Simulation summary

Formula	Symmetry	Case	Method	Remark	Result	observed
Al4PSb3	P-4m2	+1.5% shear strain between [001] and [110]	HSE06@PBE	-	calculated minimum direct band gap 1.382 eV	-
YScN2	Cm	-	rev-vdW-DF2	doubtful: it includes the strain energy of another functional's geometry	heat of formation -1.98 eV/atom	-
AgAuP2Sr2	P-6m2, hexagonal	-	GGA-PBEsol	doubtful	mean density of states in a window of roughly ±0.2 eV centred on E_F 0.040 states/eV per atom	-
Ni4AgCuSn2	R3m	-	GGA-PBEsol	-	calculated bandgap 0.00 eV	-
MnP-type iron arsenide	Pnma, orthorhombic	-1.5% biaxial strain in the (001) plane	GGA-PBEsol	-	atomic volume 12.7 A^3/atom	unstrained FeAs (Pnma): volume 13.81 Å³/atom (diffraction)
boron phosphide (BP)	-	two-dimensional (2D) nanosheet	RPBE	-	lowest zone-center optical phonon frequency (negative if imaginary) 288.6 cm-1	-
MgO4Sn2Zn	P4/nmm, tetragonal	at 3 GPa	DFT-LDA	-	harmonic average of the effective mass of holes over crystal directions 0.681 m₀	-
magnetite (iron(II,III) oxide)	-	+1.6% biaxial strain in the (001) plane	r²SCAN	doubtful: the average over energy may be far from the value at the Fermi level itself, and can even change the other way	spin polarisation in the vicinity of the Fermi level -75.92 %	-